B2 IrY [Pm-3m] was studied in LDA, where its theoretical band gap equals 0.00 eV. Within r2SCAN, monoclinic HfO<sub>8</sub>Ru<sub>2</sub>Ta [C2/m] is found to have a density of states within about 0.4 eV of the Fermi level of 0.344 states/eV per atom, a spin polarisation near the Fermi level of -88.42 % and a largest spin moment on one atom of 1.165 μB. Within SevenNet-l3i5 (machine-learned potential), the cubic cesium hexafluoroaluminate (110) surface (6.5 Å thin film) is found to have a surface energy of 0.25 J/m². A neutral Ge vacancy (next to 2 S and 1 Se) in a sheet of Ge2SSe (32-atom cell) was studied in PBEsol, where its work function equals 4.84 eV. Within PBE, rhombohedral Au<sub>2</sub>Li<sub>4</sub>SiSn [R3m] is found to have a density of states within about 0.4 eV of the Fermi level of 0.246 states/eV per atom. Within PBE, tetragonal Cu<sub>2</sub>TiZr [P4/mmm] is found to have a density of states within about 0.2 eV of the Fermi level of 1.214 states/eV per atom, a mean Fermi velocity of 2.316 10⁵ m/s, a spin polarisation near the Fermi level of 5.35 % and a largest spin moment on one atom of 0.365 μB. cubic S<sub>4</sub>SbTl<sub>3</sub> [I-43m] was studied in WC (remark: doubtful), where its electron effective mass equals 0.41 electron masses. The neutral point defect In<sub>Sb</sub> (next to 3 Al and 1 In) in trigonal Al<sub>2</sub>InSb<sub>3</sub> [P3m1] (24 atoms per supercell, pure elements as reference) was studied in MACE-MPA-0 (machine-learned potential), where its formation energy equals 1.20 eV. A 2D sheet of Hf<sub>3</sub>S<sub>5</sub>Se was studied in PBEsol, where its electron affinity equals 5.24 eV. Within rev-vdW-DF2, a 2D sheet of monoclinic CIY [C2/m] (1-layer) is found to have a cleavage energy of 0.27 J/m². the trigonal BeO<sub>2</sub>Zn (11-20) surface [P3m1] (4.5 Å thin film) was studied in rSCAN, where its electron affinity equals 3.42 eV. the α-Bi<sub>2</sub>Pd (001) surface [C2/m] (22.4 Å thin film) was studied in PBE, where its mean distance to the nearest neighbour equals 2.857 Å, its distance between the film's outermost nuclei equals 20.06 Å and its shortest distance between two atoms equals 2.814 Å. Within PBE, the (001) surface of orthorhombic barium monosilicide (BaSi) [Cmcm] (8.2 Å thin film) is found to have a work function of 2.44 eV. Within r2SCAN, the (001) surface of rock-salt KCl [Fm-3m] (6.2 Å film) is found to have an ionization energy of 6.55 eV. Experimentally, KCl (Fm-3m) has an ionisation energy of 8.6 eV (slow-electron absorption). Within WC, a slab cut parallel to the (010) plane of GeNiPdSi (roughly 12 angstroms thick, using the ordered phase's crystallographic axes) is found to have a work function of 4.79 eV. The neutral point defect N<sub>i</sub> in rhombohedral Ag<sub>2</sub>Al<sub>5</sub> [R-3m] (supercell size: 28 atoms) was studied in PBE, where its density of states within about 0.4 eV of the Fermi level equals 0.337 states/eV per atom. Within PET-MAD-S 1.6+D3(BJ) (machine-learned potential), rhombohedral tungsten disulfide is found to have a volume of 17.9 Å³ per atom. Experimentally, it has a volume of 17.74 Å³/atom (diffraction). chalcopyrite zinc germanium phosphide [I-42d] was studied in PBE, where its theoretical smallest direct gap equals 1.175 eV. As measured, ZnGeP2 (I-42d) has a smallest direct gap of 2.37 eV (chalcopyrite, 298 K). A sheet of ZnSn3O4 [I4mm] (2 layers) was studied in LDA, where its hole mass (harmonic mean over directions) equals 1.063 m_e. Within PBEsol+U, Sn substituting for Ge in MgCoGeO4 [Imma] (1 in 4) is found to have a net spin moment of the cell of 0.000 μB and a largest spin moment on one atom of 2.697 μB. monoclinic Al<sub>6</sub>NbTa [C2/m] was studied in SevenNet-0 (machine-learned potential), where its formation energy equals -0.37 eV per atom. Within PBE+D4, the WZ indium phosphide (11-20) surface (4.1 Å thin film) is found to have an ionization energy of 5.61 eV. In the lab, InP (F-43m) shows an ionisation energy of 5.85 eV. Within PW91, orthorhombic PSb<sub>2</sub>Y<sub>3</sub> [Immm] is found to have a density of states within about 0.4 eV of the Fermi level of 0.176 states/eV per atom. the B1 rubidium chloride (001) surface (6.7 Å thin film) was studied in r2SCAN, where its electron affinity equals 0.79 eV. Measurements on RbCl (Fm-3m) find an electron affinity of 0.5 eV (film, photoelectric yield with synchrotron radiation).